InGaAs₂ (space group P3m1, #156), neutral In antisite on the Ga site (In_Ga), 36-atom simulation cell, with respect to the elemental phases | PBE+D3 (remark: doubtful: it includes the strain energy of another functional's geometry) | formation energy: 0.2 eV
Ga₂AlAs₃ (space group I4̄m2, #119), (100) slab, 4.1 Å slab | LAK | ionization energy: 5.6 eV
Ni₂AuBi (space group Fm3̄m, #225) | PBE | volume: 17 Å³ per atom
cadmium pyroarsenate, film with its surfaces parallel to the (110) planes, approximately 11 Å thick, with Se on the outermost O sites | PBE0@PBE | electron affinity: 3.9 eV
strontium titanate (space group Amm2, #38), neutral missing O atom (v_O) (site 2 of 2), periodic cell with 30 atoms | PBEsol | mean outward shift of the defect site's first shell of neighbours: 0.043 Å | largest shift of a host atom: 0.231 Å
rock-salt ZrC (space group Fm-3m), (001) surface, 9.4 Å film | r2SCAN | density of states within about 0.2 eV of the Fermi level: 0.134 states/eV per atom
ZrSn₃S₈ (space group R3̄m, #166) | PBEsol | elastic constant C13: 18.35 GPa | elastic constant C33: 77.54 GPa | elastic constant C44: 21.36 GPa | Poisson's ratio (Hill average): 0.242
3R-MoS2 (space group R3m) | PBE+D3(BJ) | volume: 17 Å³ per atom; vs lab value: volume = 17.68 Å³/atom (diffraction)
zinc aluminum selenide (space group Fd3̄m, #227) | r2SCAN (remark: doubtful: it includes the strain energy of another functional's geometry) | formation energy: -1.0 eV per atom
GeSi₃ (space group P2₁/m, #11), (010) slab, H-passivated thin film, t = 7.8 Å | TPSS (remark: doubtful: it includes the strain energy of another functional's geometry) | surface energy relative to the bulk and H2 molecules: 0.120 J/m²
PdPt5Ge3 (space group Amm2), (010) surface, 17.3 Å film | PBEsol | work function: 5.1 eV
HfZrPtS₆, isolated sheet | PET-MAD-S 1.6 (machine-learned potential) (remark: doubtful: the cell and its end members may not have kept one structure) | energy of mixing from HfPt2S6 and HfZr2S6 as such sheets: 53.46 meV/atom
In₂PSb (space group P3m1, #156) | PET-OMat-S+D3(BJ) (machine-learned potential) | shear modulus (Hill average): 18.86 GPa | Young's modulus (Hill average): 50.19 GPa | elastic constant C11: 75.68 GPa | elastic constant C12: 39.53 GPa | elastic constant C13: 28.84 GPa | elastic constant C33: 100.1 GPa
zinc-blende GaP (space group F-43m) | PBE | volume: 21 Å³ per atom; vs lab value: volume = 20.24 Å³/atom (diffraction)
In₂GaAl₂As₅ (space group R3m, #160), (112̄0) slab, 8.3 Å slab | PBEsol | surface energy: 0.6 J/m²
Ga₃P₂As (space group Imm2, #44), neutral Ga antisite on the As site (Ga_As), periodic cell with 30 atoms | PBEsol+D3(BJ) (remark: doubtful) | net spin moment of the cell: 0.244 μB | largest spin moment on one atom: 0.028 μB